First-principles data

Task: estimate the rVV10 result for PtGe3Se4Te4 (Cm).
Answer: formation energy -0.11 eV/atom

Q: What does DFT-r2SCAN give for carborundum (SiC) (Imm2) (remark: without LO-TO splitting)?
A: The highest zone-center phonon is 909 cm-1.
In experiments on SiC (3-layer polytype, F-43m), the highest zone-centre phonon is 795 cm⁻¹ (Raman).

Q: What does OFR2 give for Al4CuRu3 (Pmmm)?
A: The density of states within about 0.2 eV of the Fermi level is 0.248 states/eV per atom.

Task: estimate the DFT-HSE06 result for TiCa2GeO6 (Fm-3m).
Answer: calculated band gap 4.54 eV

Task: estimate the SevenNet-0+D3(BJ) (machine-learned potential) result for silicon(IV) oxide (SiO2) (C2) (-1.6% biaxial strain in the (010) plane).
Answer: energy relative to the unstrained cell 1.763 meV/atom and mean in-plane stress, positive in tension -1.198 GPa

Task: estimate the r2SCAN+rVV10 result for RhCoW2 (Pmm2).
Answer: density of states within about 0.2 eV of the Fermi level 0.762 states/eV per atom and mean Fermi velocity 4.600 10⁵ m/s

Task: estimate the DFT-HSE06 result for In2AuTi (P4/mmm).
Answer: bulk modulus 109 GPa

Q: What does DFT-PBEsol give for Sc4O (Pm-3m) (remark: doubtful: the cell is unstable against strain in DFT)?
A: The bulk modulus is 85 GPa.

Task: estimate the DFT-PBEsol result for NiSrF6 (R-3m) (at 4 GPa).
Answer: calculated smallest direct gap 1.399 eV

Task: estimate the DFT-HSE06 result for Co2NbTaSiGe (I-4).
Answer: volume 14.7 Å³/atom

Q: What does DFT-PBEsol give for Ga2ScZr6O3 (C2/m)?
A: The calculated band gap is 0.00 eV.

Task: estimate the PET-OMat-S (machine-learned potential) result for Pt6Fe3ScZr2 (C2/m).
Answer: transverse speed of sound in a polycrystal 2.426 km/s and elastic Debye temperature 321.7 K